Computed values

PET-OMat-S (machine-learned potential) predicts that Ge9Si (I-4m2) has a bulk elastic modulus of 58 GPa.
When Al0.2In0.8P (P63mc) is measured, the band gap is 1.8 eV (nanostructure, 300 K, broad cathodoluminescence peak assigned to the shell). PBE predicts that AlIn4P5 (Imm2) (biaxially strained by -0.8% in the (100) plane) has a calculated direct band gap of 0.922 eV.
PBE predicts that Cd9Fe3Si (P63/mmc) has a mean atomic volume of 18.5 Å3/atom.
RPBE predicts that GeReS2Se2 (P3m1) has a magnetic moment of 0.13 μB per atom.
r²SCAN gives coesite (O2Si) (C2/c) (biaxially strained by +1.5% in the (001) plane) a strain energy of 3.021 meV atom⁻¹ and an avg. in-plane stress (+ = tension) of 3.201 GPa.
SevenNet-l3i5 (machine-learned potential) predicts that In2GaYN4 (I-4) has a VRH shear modulus G of 44.11 GPa, a Hill Young's modulus E_H of 119.5 GPa, a second-order elastic constant C11 of 169.6 GPa, a second-order elastic constant C12 of 118.3 GPa, a second-order elastic constant C13 of 119.7 GPa and a second-order elastic constant C33 of 174.6 GPa.
PBE gives O6Pb2TiZr (Fm-3m) a formation energy of -2.38 eV/atom.
rev-vdW-DF2 predicts that MnNbS4 (Amm2) (biaxially strained by +1.6% in the (100) plane) has a mean atomic volume of 18.4 Å3/atom.
PBEsol predicts that Al2Ru (I4/mmm) (-1% axial strain in the [100] direction) (remark: without LO-TO splitting) has a highest-frequency Γ mode without LO–TO splitting of 452 cm⁻¹.
PBE predicts that S3Sr2Zn (Pnma) ((001) in-plane biaxial strain of +2.4%, no out-of-plane cell relaxation) has a hole conductivity effective mass (directional harmonic mean) of 0.642 m₀, a strain energy of 8.191 meV atom⁻¹ and an avg. in-plane stress (+ = tension) of 2.257 GPa.
r2SCAN+D3(BJ) gives BiSbSeTe2 (P1) a maximum first-shell bond length around tellurium of 3.186 Å.
PBEsol gives In2GaAl3N6 (Cm) (+0.8% uniaxial strain along [010]) a maximum first-shell bond length around indium of 2.170 Å and a strain averaged over the two transverse directions of -0.213 %.
PBE+D3(BJ) gives CO2Ti2 (I-4m2) a formation energy of -1.78 eV/atom.
PBEsol predicts that C2SiTi (P63mc) ((0001) in-plane biaxial strain of +3%, no out-of-plane cell relaxation) has a calculated direct band gap of 1.071 eV.
PBE gives Sr2RuSnO6 (C2/m) a mean density of states in a window of roughly ±0.2 eV centred on E_F of 0.495 states/eV per atom, a spin polarisation in the vicinity of the Fermi level of -99.81 % and a max. atomic spin moment m_s of 1.239 μB.
PET-OMat-S (machine-learned potential) gives HfN (P63/mmc) a minimum optical phonon frequency ω_min at the Γ point (imaginary modes negative) of 120.7 cm⁻¹.
LDA gives CuKN2Ti (P-4m2) (biaxially strained by +1% in the (001) plane) a calculated band-gap energy of 1.00 eV.
PBEsol gives AuGaSeTe (Cc) a D_calc of 7.356 g/cm³, a ⟨d_NN⟩ of 2.527 Å, an a-axis lattice constant of 8.541 Å, a unit-cell edge length b of 8.509 Å, a c lattice constant of 7.202 Å and a β (conventional cell) of 125.3 deg.
EAM (force field) gives CoCu (Cmme) (remark: without LO-TO splitting) a highest-frequency Γ mode without LO–TO splitting of 293 cm⁻¹.
PET-OMat-S (machine-learned potential) gives CdMgSSe (R3m) (-1.2% axial strain in the [0001] direction) (remark: without LO-TO splitting) a highest-frequency Γ mode without LO–TO splitting of 327 cm⁻¹.
PBEsol predicts that O3SiZn (Ibam) (biaxially strained by -2% in the (100) plane) has an electron effective mass of 0.46 m₀.
PBEsol predicts that MoSi4Zr (P2) (biaxially strained by +1.6% in the (010) plane) has a mean atomic volume of 15.0 Å3/atom.
PBEsol predicts that thortveitite-type In2Ge2O7 (C2/m) (+0.5% uniaxial strain along [001]) has a minimum optical phonon frequency ω_min at the Γ point (imaginary modes negative) of -65.32 cm⁻¹.
LDA gives BaSnO2 (P4mm) a second-order elastic constant C33 of 62.67 GPa and a second-order elastic constant C44 of 45.06 GPa.
LAK gives O5RbV2 (Pmmn) a max. atomic spin moment m_s of 0.594 μB.
GFN1-xTB (tight binding) predicts that C6NbSi5 (P3m1) (biaxially strained by +1.6% in the (0001) plane) has a mean atomic volume of 12.0 Å3/atom.
r2SCAN+D3(BJ) predicts that orthorhombic Se2Si (biaxially strained by +1.5% in the (001) plane) has a hole conductivity effective mass (directional harmonic mean) of 1.401 m₀, a strain energy of 0.783 meV atom⁻¹ and an avg. in-plane stress (+ = tension) of 0.339 GPa.
rev-vdW-DF2 gives W2Mo2S3Te5 (Pm) a distance from tellurium to the closest atom in its first coordination shell of 2.703 Å and a maximum first-shell bond length around tellurium of 2.751 Å.
As measured, MoSSe (P3m1) has a band gap of 1.96 eV (film, 1 layer, 13 K, scanning tunnelling spectroscopy). PBE0@PBE gives MoSSe (P-3m1) a calculated band-gap energy of 1.69 eV.
LDA gives Ca2HgSb (Fm-3m) a bulk elastic modulus of 52 GPa.
LAK gives Au3Ba2LaO7 (Pmmm) a mean density of states in a window of roughly ±0.4 eV centred on E_F of 0.129 states/eV per atom.
r²SCAN predicts that C4VZr3 (Pm-3m) has a Voigt-Reuss-Hill Poisson ratio ν_VRH of 0.204, a longitudinal sound velocity v_l (polycrystalline) of 8.601 km/s, a transverse elastic wave velocity in the polycrystal of 5.244 km/s and a Debye temperature (elastic) of 750.1 K.